When Sb<sub>i</sub><sup>×</sup> in ordered GaAs<sub>0.75</sub>Sb<sub>0.25</sub> in I-42m (32-atom cell) is calculated with r²SCAN, the largest shift of a host atom is 1.519 Å. When Cl<sub>Br</sub> in Br<sub>3</sub>FrMn in P6<sub>3</sub>/mmc (1 in 18) is calculated with r²SCAN (remark: not the ground state), the substitution energy is -0.36 eV. We ran PBEsol+DMFT on Fe<sub>4</sub>O<sub>11</sub>Sr<sub>4</sub> in Cmmm (remark: not the ground state) and found that its largest lasting moment of a d shell in the paramagnet is 4.444 μB and its largest instantaneous moment of a d shell is 4.503 μB. We ran r²SCAN on ordered K<sub>0.5</sub>Na<sub>0.5</sub>LaSn<sub>2</sub>O<sub>6</sub> in I4/mmm and found that its density is 6.271 g/cm³, its mean distance to the nearest neighbour is 2.179 Å, its lattice constant a is 5.714 Å, its lattice constant c is 16.33 Å, its mean distance from K to its 12 nearest neighbours is 2.989 Å and its mean distance from Na to its 12 nearest neighbours is 2.983 Å. As measured, BNbO4 (I41/amd) has a volume of 8.81 Å³/atom (diffraction). We ran SevenNet-l3i5 (machine-learned potential) on BNbO<sub>4</sub> in F-43m and found that its volume is 18.7 Å³/atom. When F<sub>O</sub> (site 3 of 4) in CaO<sub>7</sub>Ti<sub>2</sub>Zr in C2 (1 in 21) is calculated with HSE06, the calculated widest gap near the Fermi level is 3.456 eV, the calculated gap between filled and empty levels is 2.107 eV, the net spin moment of the cell is 1 μB and the largest spin moment on one atom is 0.694 μB. When the CoPtW<sub>2</sub>(100) surface in I4/mmm (7.5 Å film) is calculated with PBEsol, the density of states within about 0.2 eV of the Fermi level is 0.899 states/eV per atom. When Vac<sub>Pt</sub><sup>×</sup> (next to 4 Fe, 6 Ni and 2 Pt) in Fe<sub>2</sub>Ni<sub>3</sub>Pt<sub>3</sub> in F222 (32-atom cell, from the pure elements) is calculated with PET-OMat-S (machine-learned potential), the formation energy is 2.10 eV. We ran r²SCAN on Si substituting for Al (site 2 of 2) in Ga2AlSb3 in Cm (16.7% Si) and found that its lattice constant a is 19.01 Å, its lattice constant b is 4.350 Å, its lattice constant c is 8.721 Å, its mean distance from the doped site to its 4 nearest neighbours is 2.638 Å and its change in volume per atom is 0.497 %. When Ir<sub>5</sub>PtRh<sub>2</sub> in C222 is calculated with MACE-MPA-0 (machine-learned potential), the bulk modulus is 373 GPa. When Vac<sub>Ti</sub><sup>×</sup> in Ir<sub>2</sub>Mo<sub>5</sub>Ti in P-4m2 (32-atom cell, from the pure elements) is calculated with PET-OMat-S (machine-learned potential), the formation energy is 3.25 eV. We ran PBEsol on the (010) surface of GeSi5 in Pmn21 (11.6 Å film, hydrogen-capped) and found that its ionization potential is 4.65 eV.